We ran rev-vdW-DF2 on ordered Sn0.75Ge0.25O in P21 and found that its unit-cell edge length a is 3.863 Å, its cell length b is 11.78 Å, its c-axis length is 6.410 Å, its ρ is 5.609 g/cc, its mean nearest-neighbour (NN) spacing is 2.049 Å and its β (conventional cell) is 90.23 °.
When Mo2IrCu in Pmm2 (at p = 6 GPa) is calculated with PBEsol, the unit-cell edge length a is 2.687 Å, the cell length b is 4.331 Å, the c-axis length is 4.725 Å, the ρ is 13.52 g/cc, the mean nearest-neighbour (NN) spacing is 2.661 Å and the minimum distance from Ir to its nearest neighbors is 2.650 Å.
When VSi5C6 in P-4m2 (at p = 10 GPa) is calculated with PBEsol, the unit-cell edge length a is 3.047 Å, the c-axis length is 13.01 Å, the ρ is 3.622 g/cc, the mean nearest-neighbour (NN) spacing is 1.863 Å, the minimum distance from V to its nearest neighbors is 1.905 Å and the longest center-to-vertex distance in the V coordination polyhedron is 1.905 Å.
We ran r²SCAN on lanthanum copper oxysulfide in P4/nmm and found that its unit-cell edge length a is 3.976 Å, its c-axis length is 8.529 Å, its ρ is 6.170 g/cc and its mean nearest-neighbour (NN) spacing is 2.381 Å. Experiment gives it a = 3.999, c = 8.522 Å (polycrystal, X-ray diffraction) and a density of 6.14 g/cm³ (measured density).
When LuInGa2O6 in P-3m1 is calculated with PBEsol, the unit-cell edge length a is 3.372 Å, the c-axis length is 11.82 Å, the ρ is 7.491 g/cc and the mean nearest-neighbour (NN) spacing is 1.988 Å.
When HfTa2NbO8 in Imm2 (-3% uniaxial strain along [010]) is calculated with r²SCAN, the unit-cell edge length a is 6.788 Å, the cell length b is 6.731 Å, the c-axis length is 6.197 Å, the ρ is 8.930 g/cc, the mean nearest-neighbour (NN) spacing is 1.995 Å and the minimum distance from Ta to its nearest neighbors is 1.923 Å.
When InGa3Sb4 in Pm (-4.5% uniaxial strain along [001]) is calculated with PBE, the unit-cell edge length a is 7.380 Å, the cell length b is 4.533 Å, the c-axis length is 7.380 Å, the ρ is 5.456 g/cc, the mean nearest-neighbour (NN) spacing is 2.676 Å and the minimum distance from Sb to its nearest neighbors is 2.628 Å.
We ran PBE+D3(BJ) on Bi4O4Cl3Br in Amm2 (+3% biaxial strain in the (001) plane) and found that its unit-cell edge length a is 4.031 Å, its cell length b is 8.062 Å, its c-axis length is 14.42 Å, its ρ is 7.699 g/cc, its mean nearest-neighbour (NN) spacing is 2.613 Å and its minimum distance from Cl to its nearest neighbors is 3.094 Å.
We ran PBE+D3(BJ) on SbGaSe2Te in Cm ((100) in-plane biaxial strain of +1%) and found that its unit-cell edge length a is 18.50 Å, its cell length b is 3.982 Å, its c-axis length is 6.974 Å, its ρ is 6.210 g/cc, its mean nearest-neighbour (NN) spacing is 2.721 Å and its minimum distance from Sb to its nearest neighbors is 2.757 Å.
When Cu3Ag3Sn2 in P4mm ((001) in-plane biaxial strain of -4.5%) is calculated with r²SCAN, the unit-cell edge length a is 3.144 Å, the c-axis length is 13.44 Å, the ρ is 9.396 g/cc, the mean nearest-neighbour (NN) spacing is 2.719 Å, the minimum distance from Sn to its nearest neighbors is 2.794 Å and the longest center-to-vertex distance in the Sn coordination polyhedron is 3.937 Å.
When EuAgSbS3 in P21/c is calculated with PBE+U, the unit-cell edge length a is 6.027 Å, the cell length b is 12.62 Å, the c-axis length is 8.028 Å and the β (conventional cell) is 91.40 °.
When Zn2GeSiN4 in P21 (uniaxial strain ∥ [100]: -3%) is calculated with PBE, the unit-cell edge length a is 5.236 Å, the cell length b is 5.171 Å, the c-axis length is 6.478 Å, the ρ is 5.443 g/cc, the mean nearest-neighbour (NN) spacing is 1.848 Å and the minimum distance from Ge to its nearest neighbors is 1.855 Å.
We ran PBEsol on Mn2IrCo in C2/m (at 2.5 GPa) (remark: not the ground state) and found that its unit-cell edge length a is 8.315 Å, its cell length b is 2.553 Å, its c-axis length is 4.311 Å, its ρ is 13.32 g/cc, its mean nearest-neighbour (NN) spacing is 2.439 Å and its minimum distance from Ir to its nearest neighbors is 2.505 Å.
When lanthanum scandium oxide in P3m1 is calculated with PBEsol, the unit-cell edge length a is 3.680 Å, the c-axis length is 5.787 Å, the ρ is 5.673 g/cc and the mean nearest-neighbour (NN) spacing is 2.177 Å. As measured, LaScO3 (perovskite, Pnma) has a density of 5.786 g/cm³ (from unit-cell volume).
When marcasite-type ruthenium diarsenide in Pnnm ((001) in-plane biaxial strain of +1.6%) is calculated with PBEsol, the unit-cell edge length a is 5.519 Å, the cell length b is 6.270 Å, the c-axis length is 2.942 Å, the ρ is 8.185 g/cc, the mean nearest-neighbour (NN) spacing is 2.471 Å and the minimum distance from As to its nearest neighbors is 2.471 Å. Measurements on RuAs2 (Pnnm) find a = 5.41, b = 6.17 Å (on the paper's own axes). Measurements on unstrained RuAs2 (marcasite, Pnnm) find a density of 8.25 g/cm³ (from X-ray cell).
We ran r²SCAN on TaGeSi in Fdd2 (uniaxial strain ∥ [100]: +1%) and found that its unit-cell edge length a is 4.914 Å, its cell length b is 8.681 Å, its c-axis length is 8.714 Å, its ρ is 10.07 g/cc, its mean nearest-neighbour (NN) spacing is 2.568 Å and its minimum distance from Si to its nearest neighbors is 2.537 Å.
We ran PBE on Y9V8Fe2Ge10 in Immm and found that its unit-cell edge length a is 5.669 Å, its cell length b is 13.21 Å and its c-axis length is 14.53 Å.
When Hf2ZrN2 in R-3m is calculated with PBE, the unit-cell edge length a is 3.240 Å, the c-axis length is 23.40 Å, the ρ is 11.15 g/cc, the mean nearest-neighbour (NN) spacing is 2.269 Å, the minimum distance from Zr to its nearest neighbors is 2.307 Å and the longest center-to-vertex distance in the Zr coordination polyhedron is 2.307 Å.
When Zr3Mn8Si in P3m1 (uniaxial strain ∥ [0001]: -1.2%) is calculated with PBEsol, the unit-cell edge length a is 4.796 Å, the c-axis length is 7.835 Å, the ρ is 7.886 g/cc, the mean nearest-neighbour (NN) spacing is 2.473 Å, the minimum distance from Zr to its nearest neighbors is 2.712 Å and the longest center-to-vertex distance in the Zr coordination polyhedron is 2.982 Å.
When In2CrO3 in Pnma is calculated with PBE+U, the unit-cell edge length a is 9.318 Å, the cell length b is 3.163 Å and the c-axis length is 11.48 Å.
When Si3As4 in P31c (-2.4% biaxial strain in the (0001) plane) is calculated with PBEsol, the unit-cell edge length a is 9.799 Å, the c-axis length is 7.378 Å, the ρ is 4.157 g/cc, the mean nearest-neighbour (NN) spacing is 2.356 Å, the minimum distance from As to its nearest neighbors is 2.345 Å and the longest center-to-vertex distance in the As coordination polyhedron is 2.427 Å.
We ran r²SCAN on In3P2As in Pmm2 (+1% biaxial strain in the (001) plane) and found that its unit-cell edge length a is 4.267 Å, its cell length b is 12.81 Å, its c-axis length is 5.899 Å, its ρ is 4.960 g/cc, its mean nearest-neighbour (NN) spacing is 2.581 Å and its minimum distance from As to its nearest neighbors is 2.630 Å.
When CuCo2CrO4 in C2/m ((001) in-plane biaxial strain of +0.5%) is calculated with PBEsol, the unit-cell edge length a is 11.53 Å, the cell length b is 2.862 Å, the c-axis length is 4.901 Å, the ρ is 6.177 g/cc, the mean nearest-neighbour (NN) spacing is 1.887 Å and the minimum distance from Cr to its nearest neighbors is 1.886 Å.
We ran PBEsol on AlH3 in Pnnm (-1% uniaxial strain along [100]) and found that its unit-cell edge length a is 5.365 Å, its cell length b is 7.382 Å, its c-axis length is 5.747 Å, its ρ is 1.313 g/cc, its mean nearest-neighbour (NN) spacing is 1.708 Å and its minimum distance from H to its nearest neighbors is 1.681 Å. Experimentally, AlH3 (Pnnm) has a = 5.381, b = 7.356, c = 5.775 Å (293 K, diffraction, on the paper's own axes). Experimentally, unstrained AlH3 (R-3c) has a density of 1.48 g/cm³.